Crystal; Space group; Case; Method; Calculated energy band gap [eV]; lab value
Ta3V7C6; P-62m; -; SCAN; 0.00; -
lead monoxide; -; 2D sheet, -0.5% in-plane biaxial strain; DFT-HSE06; 3.44; -
indium monosulfide; -; 2D sheet, +0.8% in-plane biaxial strain; DFT-PBE; 1.87; -
SnSiC2; R3m; (0001) in-plane biaxial strain of +2.4%, no out-of-plane cell relaxation; PBE0@PBE; 2.47; -
AgAlSSe; Cc; -; HSE06@PBE; 2.52; -
Pb2CuTeO6; I4/m; (001) in-plane biaxial strain of +2%, no out-of-plane cell relaxation; DFT-r2SCAN; 1.00; -
scandium mononitride; P6_3/mmc; -; DFT-HSE06; 1.07; ScN (Fm-3m): band gap = 0.9 eV
NiHg; P4/mmm; keeping the PdHg lattice; DFT-PBE; 0.00; -
aluminium sulfide; P-3m1; -; LAK; 1.59; Al2S3 (P61): band gap = 4.1 eV
CuYS2; I-42d; keeping the CuInS2 lattice; rSCAN; 1.46; -
h-boron nitride; -; (0001) in-plane biaxial strain of -0.5%; GLLB-SC; 6.40; unstrained BN (hexagonal, P63/mmc): band gap = 6.4 eV (approximate)
NaCl-type copper(II) oxide; -; -; AM05; 0.00; -
SiGe5N8; Pm; -; HSE06@PBE; 4.04; -
SnSiGe2; P3m1; ε_[11-20] = +1.5%, uniaxial; DFT-PBE; 0.00; -
MoFe2B4; Immm; ε_[001] = +1.5%, uniaxial; LAK; 0.00; -
CaCuP; P63/mmc; -; vdW-DF-cx; 0.00; CaCuP (hexagonal, planar Cu-P sheets, P63/mmc): optical gap = 2.5 eV (film, optical transmission and reflection)
WMoTe4; Pmma; -0.5% uniaxial strain along [001]; PBE0@PBE; 1.82; -
In2CuCl3; P-3m1; keeping the Li2CuCl3 lattice; optB88-vdW; 0.00; -
rutile stannic oxide; -; ε_[001] = -0.75%, uniaxial; HSE06@PBE; 2.40; unstrained SnO2 (rutile, P42/mnm): band gap = 3.8 eV (powder, UV-vis-NIR diffuse reflectance)
SrMgS2; R-3m; -1% uniaxial strain along [11-20]; WC; 2.51; -
zinc telluride; F-43m; ε_[110] = -3%, uniaxial; PBE0; 2.51; unstrained ZnTe (F-43m): band gap = 2.28 eV (298 K)
Cs2LiSbI6; Fm-3m; (001) in-plane biaxial strain of +0.75%; HSE06@PBE; 2.21; -
Ti2WAl5; Pmm2; (001) in-plane biaxial strain of +1%; DFT-PBEsol; 0.00; -
Li4Cl3Br; Cmmm; ε_[100] = -2%, uniaxial; HSE06@PBE; 6.68; -
Sn2SeTe3; Pm; keeping the Pt2SeTe3 lattice; PW91; 0.00; -
BFO; P4mm; -; LDA+U; 1.53; -
strontium stannate; Imma; -; HSEsol; 2.98; SrSnO3 (orthorhombic perovskite, Pnma): band gap = 4.27 eV (indirect)
chromium thiophosphate; C2/m; (001) in-plane biaxial strain of -1.5%; rev-vdW-DF2; 0.48; unstrained CrPS4 (C2/m): optical gap = 1.4 eV (optical absorption edge)
PbSrSn2O6; P-6m2; -; DFT-PBEsol; 2.46; -
HfNbGe2O8; P-4m2; 4.5 GPa; optB88-vdW; 0.00; -
rhombohedral LAO; R-3c; (11-20) in-plane biaxial strain of +3%; HSE06@PBE; 5.06; unstrained LaAlO3 (R-3c): band gap = 5.6 eV (single crystal, optical measurement)
SiGe; Imm2; -; DFT-PBEsol; 0.00; Si0.5Ge0.5 (alloy, amorphous): optical gap = 1.43 eV (film, hydrogenated a-Si,Ge:H, about 50 at.% Ge, magnetron sputtered, Tauc plot)